DFT-r2SCAN predicts that Mo₃ZrSe₃Te₅ (Pm) has a DOS within ~0.4 eV of EF of 0.426 states/eV per atom.

LDA (VWN) gives ZrTe2 (P-3m1) (+1.5% biaxial strain in the (0001) plane) a DOS within ~0.2 eV of EF of 0.328 states/eV per atom and a mean carrier speed at the Fermi energy of 4.948 10⁵ m/s.

CHGNet 0.3.0 (machine-learned potential) predicts that ordered Hf₀.₅Zr₀.₅O₂ (Pc) (under biaxial strain of -0.8% in the (001) plane) has a ΔE vs. the undeformed cell of 1.546 meV/atom and an average in-plane stress (tensile positive) of -2.759 GPa.

PBE+D3(BJ) predicts that Ag₂TeO₃ (Pma2) has an average ε∞ of 6.786 and a mean long-wavelength refractive index of 2.605.

PW91 gives rock-salt TiN (Fm3̄m) a c44 of 166.1 GPa, a Poisson's ratio (Hill) of 0.224, a longitudinal wave speed cL in a polycrystal of 9.967 km/s, a polycrystalline transverse sound velocity of 5.945 km/s and a Debye temperature from elastic constants of 920.2 K. As measured, it has a C44 of 163 GPa (cubic), a Poisson's ratio of 0.22, a longitudinal speed of sound of 9.4 km/s (Brillouin scattering), a transverse speed of sound of 5.72 km/s (Brillouin scattering) and a Debye temperature of 650 K.

DFT-PBEsol gives ZnCoO₂ (Cm) an electron spin polarization in an energy window around EF of -88.79 % and a maximum local spin moment of 2.503 μB.

DFT-PBE gives ordered WSe₁.₇₅S₀.₂₅ (Cm) (under biaxial strain of -2% in the (001) plane) (remark: doubtful) a me* of 0.43 m0.

CHGNet 0.3.0 (machine-learned potential) gives CrNb₂N₃ (P6̄m2) (at 4 GPa) an average volume per atom of 10.1 Å³/atom.

DFT-PBEsol gives Ga₂Al₂P₃As (Pm) a lattice parameter a of 6.395 Å, a lattice constant b of 3.885 Å, a c of 6.724 Å, a mass density of 3.591 g/cm³, an avg. NN distance rNN of 2.372 Å and a β angle of the conventional unit cell of 90.03 degrees.

r²SCAN+rVV10 predicts that pyrochlore Hf₂Lu₂O₇ has an E_f of -3.82 eV/atom.

DFT-PBEsol predicts that an isolated sheet of Pt₂TiS₂Se₄ (uniaxial Δa/a0 = +1%, with a the shortest lattice vector) has a me* of 0.89 m0.

DFT-PBE gives Ta₂ZrHfSi₄ (Pmmm) a DOS within ~0.2 eV of EF of 0.443 states/eV per atom.

DFT-PBE predicts that Mn₂YbSb₂ (P3̄m1) (under biaxial strain of -2% in the (0001) plane) has a total magnetic moment per atom of 0.00 μB/atom.

GFN1-xTB (tight binding) gives B₂NP (P3̄m1) (at 2 GPa) an average volume per atom of 9.8 Å³/atom.

DFT-PBE predicts that Ti₂SnPb₃O₉ (P4/mmm) has a me* of 0.74 m0.

DFT-PBEsol predicts that Pb₃SeTe₂ (P3m1) has a mass density of 6.494 g/cm³, an avg. NN distance rNN of 2.955 Å, a lattice parameter a of 4.317 Å, a c of 15.14 Å and a ⟨dNN⟩ (Pb site, 4-fold coordination) of 3.082 Å.